DFT results

## ScBiO4 (P2/c)
HSE06 hybrid DFT results
mean atomic volume: 12 Å³ per atom

## Sc4TeSe (Cmcm)
DFT (PBEsol) results
E_f: -0.9 eV atom⁻¹

## IrPt3Ge4 (Pm)
r2SCAN+D3(BJ)-ATM+SOC results
D(E) averaged from about 0.4 eV below to about 0.4 eV above EF: 0.261 states/eV per atom

## Sc5Si3 (P6_3/mcm), Ta_Sc defect (8-fold site), substitution level 1/30
r2SCAN meta-GGA results
ΔE_sub: 0.8 eV

## NaCoNi2O6 (C2/m), neutral V_O defect (site 1 of 2), 30-atom supercell, referenced to the pure elements
r2SCAN+rVV10 results
energy of formation: 2.6 eV

## ScZrGe (P4/nmm), (001) surface, 22.5 Å film
HSE06 hybrid DFT results
electron work function: 3.1 eV

## TlCuS (P4/nmm), 2D slab, 1L nanosheet
r2SCAN+rVV10 results
calculated band-gap energy: 0.9 eV

## Cd3ZnSe4 (P-43m), neutral Zn_i defect, 32-atom supercell, referenced to the pure elements
DFT (PBEsol) results
energy of formation: 1.8 eV

## TiMo3Se2Te6 (P3m1), P_Te defect (site 1 of 6), substitution level 1/18
r2SCAN meta-GGA results
remark: doubtful: it includes the strain energy of another functional's geometry
ΔE_sub: 0.5 eV

## SnGeSeTe(010) slab (R3m), film 4.2 angstroms in thickness
DFT-LDA results
electron affinity (EA): 4.2 eV

## Hf3ZrIn3 (P63/m), (0001) surface, 5.0 Å film
DFT (PBEsol) results
surface energy γ: 1.4 J/m²

## MgTl2MnF6 (Fm-3m), O_F defect, substitution level 1/18
HSE06 hybrid DFT results
remark: doubtful
calculated largest gap near EF: 2.675 eV

## CuGePSe(11-20) slab (R3m), film 17.3 angstroms in thickness
r2SCAN+SOC results
D(E) averaged from about 0.2 eV below to about 0.2 eV above EF: 0.133 states/eV per atom

## LaIn3Bi2(001) slab (C2/c), film 13.8 angstroms in thickness
optPBE-vdW results
remark: doubtful
D(E) averaged from about 0.2 eV below to about 0.2 eV above EF: 0.434 states/eV per atom

## Ti2Mo6Al (C2/m)
EAM (force field) results
mean atomic volume: 16 Å³ per atom

## BaPd2Cd (Pmmn)
r2SCAN+D3(BJ) results
D(E) averaged from about 0.4 eV below to about 0.4 eV above EF: 0.377 states/eV per atom

## CrAu6In (P4/mmm)
r2SCAN+rVV10 results
remark: not the ground state
D(E) averaged from about 0.4 eV below to about 0.4 eV above EF: 0.364 states/eV per atom
spin polarisation in the vicinity of the Fermi level: 6.21 %
maximum local spin moment: 3.975 Bohr magnetons

## US2Cl2 (R-3m)
rVV10 results
mean atomic volume: 28 Å³ per atom

## La2SnSe5, (100)-oriented film, thickness ≈ 12 Å, indices referred to the ordered cell, S substituted for the outermost Se
rev-vdW-DF2 results
electron work function: 5.3 eV

## CaPtAl(010) slab (Pbcm), film 3.8 angstroms in thickness
BEEF-vdW results
calculated band-gap energy: 0.0 eV

## CoAuCu4Sn6 (P-3m1)
r2SCAN meta-GGA results
remark: without LO-TO splitting
ω_max(Γ): 242 1/cm

## Ca3Ni2Ga3 (C2/m), (010) surface, 10.2 Å film
HSE06 hybrid DFT results
remark: doubtful: it includes the strain energy of another functional's geometry
surface energy γ: 1.2 J/m²

## SrMg2PtGa(100) slab (I4mm), film 8.7 angstroms in thickness
HSE06 hybrid DFT results
electron work function: 3.4 eV

## Ba3Be3AsP2H3 (R3)
DFT (PBEsol) results
mean atomic volume: 17 Å³ per atom

## Ta5VCo10 (Immm)
DFT (PBEsol) results
crystal density: 12.89 g/cm^3
average nearest-neighbor distance: 2.453 angstrom
cell parameter a: 6.727 angstrom
cell length b: 7.687 angstrom
c: 7.697 angstrom
avg. distance from V to its 12 NNs: 2.601 angstrom

## YVO4 (C2/c), Ag substituting for V, 1 in 4
HSE06 hybrid DFT results
calculated occupied-unoccupied gap: 1.590 eV

## MgMoO4 (C2/c), 2D slab, 1L nanosheet
HSE06+D3 results
calculated direct gap Eg,dir: 4.888 eV
lab value: bulk MgMoO4 (C2/m): band gap 4.97 eV (single crystal, optical absorption edge)

## In2AlGa3N6 (Pm)
PET-MAD-S 1.6+D3(BJ) (machine-learned potential) results
bulk modulus B: 176 GPa

## Bi8S9O3 (P1)
MACE-MPA-0 (machine-learned potential) results
remark: doubtful: the cell and its end members may not have kept one structure
formation energy referenced to the P31c phases of Bi2O3 and Bi2S3: 11.47 meV per atom

## ScGa2AlN4 (P-4m2)
DFT (PBEsol) results
calculated largest gap near EF: 2.228 eV
calculated occupied-unoccupied gap: 2.228 eV

## HfTaSSe3 (Pm), 2D slab, 2 ML
TM results
calculated band-gap energy: 0.0 eV

## Nb2WS5Se (Cm)
r2SCAN meta-GGA results
calculated band-gap energy: 0.0 eV